HfMoS2Te2 (P3m1) by rev-vdW-DF2 -> mass per unit volume 7.053 g/cm3, mean nearest-neighbour distance 2.596 angstrom, lattice constant a 3.492 angstrom, unit cell dimension c 13.24 angstrom, mean distance d_avg of the 6 nearest atoms from the Hf site 2.699 angstrom
CSi7 (Pmm2) by GFN1-xTB (tight binding) (remark: without LO-TO splitting) -> top zone-centre optical mode 563 cm-1
Cu3Ni3Sn2 (R3m) by PET-OMat-S (machine-learned potential) -> atomic volume 13.6 Å3/atom
N8Si5Zr (I-4) by GFN1-xTB (tight binding) (remark: without LO-TO splitting) -> top zone-centre optical mode 839 cm-1
Mg3O4Zn (Pm-3m) by SevenNet-l3i5 (machine-learned potential) -> total-energy difference E − E_P4/mmm -1.49 meV atom⁻¹
CoFe (Pm-3m) by RPBE (remark: doubtful: it includes the strain energy of another functional's geometry) -> E − E(R-3m ordering) -159.8 meV atom⁻¹
cubic perovskite STO, ε_[111] = +1.2%, uniaxial by DFT (LDA) -> lattice constant a 3.869 angstrom, mass per unit volume 5.260 g/cm3, mean nearest-neighbour distance 2.092 angstrom, min. O–1NN distance 1.935 angstrom, longest O–neighbour distance in the first coordination sphere 1.935 angstrom, mean transverse strain ε_trans -0.299 % [expt.: unstrained SrTiO3 (cubic, Pm-3m): a = 3.9 Å; unstrained SrTiO3 (isometric, Pm-3m): density 5.13 g/cm³ (single crystal)]
C4Nb2TaTi (P2/m), (010) in-plane biaxial strain of +0.8% by DFT-r2SCAN -> N(E) within ~0.2 eV of E_F 0.333 states/eV per atom, E(ε) − E(0) 2.782 meV atom⁻¹, avg. in-plane stress (+ = tension) 5.088 GPa
TiSnS4 (P-3m1), -0.8% biaxial strain in the (0001) plane by PBE+D3(BJ) -> E(ε) − E(0) 1.495 meV atom⁻¹, avg. in-plane stress (+ = tension) -1.360 GPa
Mg6S2Se3Te (P3m1) by MACE-MPA-0 (machine-learned potential) -> Hill-averaged shear modulus G_H 16.58 GPa, isotropic Young's modulus in the Voigt–Reuss–Hill (VRH) scheme 44.50 GPa, C11 70.86 GPa, C12 38.73 GPa, C13 32.01 GPa, C33 74.88 GPa
AlInN2 (P3m1), (0001) in-plane biaxial strain of +0.5% by revPBE -> atomic volume 13.7 Å3/atom
Hf4S3Se2Te3, freestanding sheet, biaxially strained in plane by -1% by DFT-PBE -> mean nearest-neighbour distance 2.646 angstrom, distance between the outermost atomic planes 3.976 angstrom, min. Te–1NN distance 2.879 angstrom, longest Te–neighbour distance in the first coordination sphere 2.918 angstrom
Al2As4Ga3P (R3m), ε_[0001] = -2%, uniaxial by DFT-PBE -> atomic volume 22.8 Å3/atom
C3NbW2 (P-3m1) by DFT-PBE -> enthalpy of formation -0.07 eV per atom
In2P3Tl (I-4m2) by PET-OMat-S (machine-learned potential) -> atomic volume 27.1 Å3/atom
Ge2InO6Ta (Fm-3m) by DFT-PBE -> computed direct gap E_g,dir 1.627 eV
In2Al3P3As2 (R3m), +2.4% biaxial strain in the (0001) plane by RPBE -> atomic volume 25.8 Å3/atom
C2NbTa (P4/mmm) by DFT-PBEsol -> atomic volume 11.0 Å3/atom
SmOCl (samarium oxychloride) (P4/nmm), (110) in-plane biaxial strain of +1.6% by DFT-PBEsol -> total magnetic moment per atom 1.67 Bohr magnetons per atom
Cr3Si-type trimolybdenum silicide by DFT-PBEsol -> atomic volume 14.3 Å3/atom [expt.: volume 14.58 Å³/atom (diffraction)]
Co2NiSi6 (Immm) by SCAN -> N(E) within ~0.2 eV of E_F 0.202 states/eV per atom
Fe3In3SnZr2 (P6_3/mcm) by DFT-PBE -> lattice constant a 8.194 angstrom, unit cell dimension c 5.856 angstrom
RbAuSe (Cmcm) by MACE-MPA-0 (machine-learned potential) -> atomic volume 34.9 Å3/atom [expt.: volume 31.76 Å³/atom (diffraction)]
CdO6Si2Sn (C2/c) by DFT (LDA) -> hole eff. mass (directional harmonic avg.) 1.309 m_e